First-principles data

Crystal  Symmetry  System  Method  Remark  Result  expt.
wurtzite InAs  P63mc  -  PBE+D3(BJ)  -  volume 28.4 Å³ per atom  InAs (F-43m): volume = 27.79 Å³/atom (diffraction)
InGaSbBi  R3m  (1,1) superlattice  PET-MAD-S 1.6 (machine-learned potential)  -  bulk modulus 39 GPa  -
WS2  -  2D form, bilayer, parallel stacking, S over S  DFT (LDA)  -  ionization potential 5.75 eV  -
Gd2LaYO6  P3m1  (1,1) superlattice  SevenNet-l3i5 (machine-learned potential)  -  elastic constant C44 63.28 GPa; Poisson's ratio (Hill average) 0.378; longitudinal speed of sound in a polycrystal 4.925 km/s; transverse speed of sound in a polycrystal 2.184 km/s; elastic Debye temperature 298.4 K  -
Hf3Zr3O2  P321  (1,1) superlattice  revTPSS  -  density of states within about 0.4 eV of the Fermi level 0.597 states/eV per atom  -
SnS2  -  2D form, two monolayers in the same orientation, sulfur above tin  r²SCAN+D3(BJ)  -  binding energy of the two layers 0.257 J/m²  -
Pb2MnSe2Te  P3m1  -  DFT-PBEsol  -  volume 26.6 Å³ per atom  -
GaB2N3  P3m1  -  HSE06@PBE  -  calculated band gap 4.02 eV  -
InGaTe2  -  2D form, bilayer, parallel stacking, Te above a hollow site  MS2  doubtful  electron affinity 4.14 eV  -